DFT results

We ran SevenNet-0 (machine-learned potential) on GaNi2Ba (No. 166) and found that its arithmetic mean of the Voigt and Reuss shear moduli is 21.55 GPa, its Young's modulus E in the Hill approximation is 56.73 GPa, its elastic constant C11 is 118.1 GPa, its elastic constant C12 is 48.35 GPa, its elastic constant C13 is 24.80 GPa and its elastic constant C33 is 63.26 GPa.

When Mg4HgCdS2Te3Se (No. 8) (periodic 1/1 multilayer) is calculated with PET-OMAD-S (machine-learned potential), the arithmetic mean of the Voigt and Reuss shear moduli is 13.18 GPa, the Young's modulus E in the Hill approximation is 35.87 GPa, the ω_max(Γ) of the simulation cell is 346.5 cm⁻¹, the VRH Poisson's ratio is 0.361, the longitudinal wave speed cL in a polycrystal is 3.664 km/s and the transverse elastic wave velocity in the polycrystal is 1.710 km/s.

We ran PET-OMat-S (machine-learned potential) on Cu2NiSr (No. 160) and found that its arithmetic mean of the Voigt and Reuss shear moduli is 26.36 GPa, its Young's modulus E in the Hill approximation is 68.95 GPa, its elastic constant C11 is 140.6 GPa, its elastic constant C12 is 57.38 GPa, its elastic constant C13 is 21.22 GPa and its elastic constant C33 is 85.98 GPa.

When BaSrAu2As2 (P-6m2) (2 + 2 superlattice) is calculated with GGA-PBEsol, the arithmetic mean of the Voigt and Reuss shear moduli is 34.70 GPa, the Young's modulus E in the Hill approximation is 87.63 GPa, the VRH Poisson's ratio is 0.263, the longitudinal wave speed cL in a polycrystal is 3.595 km/s, the transverse elastic wave velocity in the polycrystal is 2.040 km/s and the Debye temperature derived from elastic moduli is 229.4 K.

We ran SevenNet-l3i5+D3(BJ) (machine-learned potential) on SnCa6GeO2 (No. 51) (periodic 2/2 multilayer) and found that its arithmetic mean of the Voigt and Reuss shear moduli is 38.32 GPa, its Young's modulus E in the Hill approximation is 97.26 GPa, its VRH Poisson's ratio is 0.269, its longitudinal wave speed cL in a polycrystal is 5.786 km/s, its transverse elastic wave velocity in the polycrystal is 3.252 km/s and its Debye temperature derived from elastic moduli is 388.9 K.

When CuLiSr2P2 (No. 25) (periodic 2/2 multilayer) is calculated with HSE12, the arithmetic mean of the Voigt and Reuss shear moduli is 39.63 GPa, the Young's modulus E in the Hill approximation is 96.04 GPa, the VRH Poisson's ratio is 0.212, the longitudinal wave speed cL in a polycrystal is 5.241 km/s, the transverse elastic wave velocity in the polycrystal is 3.169 km/s and the Debye temperature derived from elastic moduli is 374.6 K.

When Zr6PbCd (No. 129) (periodic 2/2 multilayer) is calculated with PET-MAD-S 1.6 (machine-learned potential), the arithmetic mean of the Voigt and Reuss shear moduli is 37.83 GPa, the Young's modulus E in the Hill approximation is 99.02 GPa, the VRH Poisson's ratio is 0.309, the longitudinal wave speed cL in a polycrystal is 4.143 km/s, the transverse elastic wave velocity in the polycrystal is 2.180 km/s and the Debye temperature derived from elastic moduli is 256.7 K.

When V2CoNiSi2 (P-3m1) (2 + 2 superlattice) is calculated with PET-OMat-S (machine-learned potential), the arithmetic mean of the Voigt and Reuss shear moduli is 73.09 GPa, the Young's modulus E in the Hill approximation is 194.0 GPa, the VRH Poisson's ratio is 0.327, the longitudinal wave speed cL in a polycrystal is 6.686 km/s, the transverse elastic wave velocity in the polycrystal is 3.389 km/s and the Debye temperature derived from elastic moduli is 494.1 K.

When CoTiGe (No. 62) is calculated with PET-OMat-S (machine-learned potential), the arithmetic mean of the Voigt and Reuss shear moduli is 73.30 GPa, the Young's modulus E in the Hill approximation is 190.1 GPa, the ω_max(Γ) of the simulation cell is 308.8 cm⁻¹, the VRH Poisson's ratio is 0.296, the longitudinal wave speed cL in a polycrystal is 5.951 km/s and the transverse elastic wave velocity in the polycrystal is 3.201 km/s.

We ran PET-OMat-S (machine-learned potential) on SnCuNiCo (No. 6) (periodic 2/2 multilayer) and found that its arithmetic mean of the Voigt and Reuss shear moduli is 57.80 GPa, its Young's modulus E in the Hill approximation is 153.1 GPa, its VRH Poisson's ratio is 0.325, its longitudinal wave speed cL in a polycrystal is 4.870 km/s, its transverse elastic wave velocity in the polycrystal is 2.483 km/s and its Debye temperature derived from elastic moduli is 349.8 K.

When Cd2Ti4SiC (P2/m) (1 + 1 superlattice) is calculated with PET-OMAD-S (machine-learned potential), the arithmetic mean of the Voigt and Reuss shear moduli is 33.09 GPa, the Young's modulus E in the Hill approximation is 87.81 GPa, the VRH Poisson's ratio is 0.327, the longitudinal wave speed cL in a polycrystal is 4.747 km/s, the transverse elastic wave velocity in the polycrystal is 2.408 km/s and the Debye temperature derived from elastic moduli is 315.0 K.

When zinc-blende HgSe (F-43m) is calculated with CHGNet 0.3.0 (machine-learned potential), the arithmetic mean of the Voigt and Reuss shear moduli is 2.14 GPa, the Young's modulus E in the Hill approximation is 6.31 GPa, the elastic constant C11 is 45.95 GPa, the elastic constant C12 is 44.30 GPa, the elastic constant C44 is 3.96 GPa and the VRH Poisson's ratio is 0.476. When it is measured, the shear modulus is 14.8 GPa (isotropic average of measured elastic constants), the C11 is 62.2 GPa (ultrasonic wave velocities), the C12 is 43.1 GPa (single crystal, 298 K), the C44 is 22.7 GPa (zinc blende, 292 K, ultrasound) and the Poisson's ratio is 0.361 (isotropic average of measured elastic constants).

When Sn2Zn3Co2Mg (No. 156) is calculated with MACE-MPA-0 (machine-learned potential), the arithmetic mean of the Voigt and Reuss shear moduli is 37.38 GPa, the Young's modulus E in the Hill approximation is 99.69 GPa, the elastic constant C11 is 173.6 GPa, the elastic constant C12 is 111.9 GPa, the elastic constant C13 is 49.81 GPa and the elastic constant C33 is 148.5 GPa.

When SrCuGe2 (Cmcm) is calculated with PET-MAD-S 1.6 (machine-learned potential), the arithmetic mean of the Voigt and Reuss shear moduli is 41.77 GPa, the Young's modulus E in the Hill approximation is 103.8 GPa, the ω_max(Γ) of the simulation cell is 244.9 cm⁻¹, the VRH Poisson's ratio is 0.242, the longitudinal wave speed cL in a polycrystal is 4.536 km/s and the transverse elastic wave velocity in the polycrystal is 2.646 km/s.

We ran PET-OMat-S (machine-learned potential) on Cu3Pd2Ni2Mn (No. 99) (periodic 1/1 multilayer) and found that its arithmetic mean of the Voigt and Reuss shear moduli is 52.30 GPa, its Young's modulus E in the Hill approximation is 139.8 GPa, its ω_max(Γ) of the simulation cell is 251.9 cm⁻¹, its VRH Poisson's ratio is 0.337, its longitudinal wave speed cL in a polycrystal is 4.737 km/s and its transverse elastic wave velocity in the polycrystal is 2.352 km/s.

When USi2 (I41/amd) is calculated with PET-OMat-S (machine-learned potential), the arithmetic mean of the Voigt and Reuss shear moduli is 52.68 GPa, the Young's modulus E in the Hill approximation is 138.3 GPa, the elastic constant C11 is 170.9 GPa, the elastic constant C12 is 125.3 GPa, the elastic constant C13 is 94.52 GPa and the elastic constant C33 is 150.3 GPa.

We ran EAM (force field) on FeNiPd3Au (Pmma) (2 + 2 superlattice) and found that its arithmetic mean of the Voigt and Reuss shear moduli is 48.91 GPa, its Young's modulus E in the Hill approximation is 134.2 GPa, its VRH Poisson's ratio is 0.372, its longitudinal wave speed cL in a polycrystal is 4.406 km/s, its transverse elastic wave velocity in the polycrystal is 1.987 km/s and its Debye temperature derived from elastic moduli is 276.2 K.

We ran SevenNet-l3i5 (machine-learned potential) on HfTiFe8Zn2 (P-4m2) (1 + 1 superlattice) and found that its arithmetic mean of the Voigt and Reuss shear moduli is 72.77 GPa, its Young's modulus E in the Hill approximation is 193.5 GPa, its VRH Poisson's ratio is 0.330, its longitudinal wave speed cL in a polycrystal is 5.696 km/s, its transverse elastic wave velocity in the polycrystal is 2.871 km/s and its Debye temperature derived from elastic moduli is 411.9 K.

When Co2Ir4FeMn (No. 47) (periodic 1/1 multilayer) is calculated with r2SCAN+rVV10 (remark: doubtful), the arithmetic mean of the Voigt and Reuss shear moduli is 137.8 GPa, the Young's modulus E in the Hill approximation is 300.8 GPa, the orbital moment of the most magnetic element is 0.068 Bohr magnetons, the VRH Poisson's ratio is 0.091, the longitudinal wave speed cL in a polycrystal is 4.339 km/s and the transverse elastic wave velocity in the polycrystal is 2.910 km/s.

We ran PET-OMat-S+D3(BJ) (machine-learned potential) on GaAlBeTe4 (No. 1) (periodic 2/2 multilayer) and found that its arithmetic mean of the Voigt and Reuss shear moduli is 26.15 GPa, its Young's modulus E in the Hill approximation is 64.27 GPa, its VRH Poisson's ratio is 0.229, its longitudinal wave speed cL in a polycrystal is 3.768 km/s, its transverse elastic wave velocity in the polycrystal is 2.234 km/s and its Debye temperature derived from elastic moduli is 242.9 K.

We ran SevenNet-l3i5 (machine-learned potential) on Lu6Al2CO (P4/mmm) (1 + 1 superlattice) and found that its arithmetic mean of the Voigt and Reuss shear moduli is 45.29 GPa, its Young's modulus E in the Hill approximation is 117.8 GPa, its VRH Poisson's ratio is 0.300, its longitudinal wave speed cL in a polycrystal is 4.168 km/s, its transverse elastic wave velocity in the polycrystal is 2.226 km/s and its Debye temperature derived from elastic moduli is 270.2 K.

We ran PET-OMat-S (machine-learned potential) on W4TaZrHf2Si4 (No. 38) (periodic 1/1 multilayer) and found that its arithmetic mean of the Voigt and Reuss shear moduli is 101.9 GPa, its Young's modulus E in the Hill approximation is 261.8 GPa, its VRH Poisson's ratio is 0.284, its longitudinal wave speed cL in a polycrystal is 5.156 km/s, its transverse elastic wave velocity in the polycrystal is 2.831 km/s and its Debye temperature derived from elastic moduli is 372.3 K.

When Rb2Pb2AsBi (P3m1) is calculated with PET-MAD-S 1.6 (machine-learned potential), the arithmetic mean of the Voigt and Reuss shear moduli is 12.13 GPa, the Young's modulus E in the Hill approximation is 30.46 GPa, the elastic constant C11 is 36.53 GPa, the elastic constant C12 is 13.49 GPa, the elastic constant C13 is 13.97 GPa and the elastic constant C33 is 31.26 GPa.

We ran PET-MAD-S 1.6 (machine-learned potential) on NaPoSeS (I-4m2) (1 + 1 superlattice) and found that its arithmetic mean of the Voigt and Reuss shear moduli is 22.18 GPa, its Young's modulus E in the Hill approximation is 57.11 GPa, its ω_max(Γ) of the simulation cell is 244.5 cm⁻¹, its VRH Poisson's ratio is 0.288, its longitudinal wave speed cL in a polycrystal is 3.651 km/s and its transverse elastic wave velocity in the polycrystal is 1.993 km/s.